[PBEsol] ZrSi3O8 in #115, +1.5% (001) biaxial strain: lattice constant a = 5.559 Å, lattice constant c = 7.837 Å, density = 2.081 g/cm³, mean distance to the nearest neighbour = 1.649 Å, shortest distance from O to its first shell of neighbours = 1.617 Å, longest distance from O to its first shell of neighbours = 1.634 Å
[PET-OMAD-S (machine-learned potential)] Pb3ZrTi2O9 in Cmm2, at 2.5 GPa: volume = 13 Å³/atom
[r2SCAN] Ba4CrRe2O12 in #166: largest spin moment on one atom = 2.700 μB
[GFN1-xTB (tight binding)] Si3C2Ge in P3m1, at 0.5 GPa: volume = 15 Å³/atom
[rev-vdW-DF2] SnCdSTe in Pmn21: lattice constant a = 4.279 Å, lattice constant b = 11.89 Å, lattice constant c = 4.830 Å, density = 5.280 g/cm³, mean distance to the nearest neighbour = 2.722 Å
[PBE] Ni2In-type Mn2Sn in #194, under uniaxial strain of +1% in the [1-100] direction, other dimensions fixed: density of states within about 0.2 eV of the Fermi level = 0.619 states/eV per atom, spin polarisation near the Fermi level = -5.77 %, largest spin moment on one atom = 3.049 μB, energy relative to the unstrained cell = 0.920 meV/atom, uniaxial stress, positive in tension = 1.864 GPa
[PBEsol+D3(BJ)] zinc-blende ZnO, +1% (111) biaxial strain: volume = 12 Å³/atom; vs measured: unstrained ZnO (P63mc): volume = 11.90 Å³/atom (298 K, diffraction)
[LDA] HfSnS4 in #164, at 2 gigapascals: hole mass (harmonic mean over directions) = 0.532 m_e
[PET-OMat-S (machine-learned potential)] RuCoGa2 in #123: volume = 13 Å³/atom
[LDA] ordered Na0.5Li2.5P in #156: bulk modulus = 40 GPa
[PBEsol] PbTiN2 in P4/nmm: energy of formation = -0.7 eV/atom
[PBEsol] ScTiN2 in #123: density of states within about 0.2 eV of the Fermi level = 0.287 states/eV per atom, mean Fermi velocity = 6.619 10⁵ m/s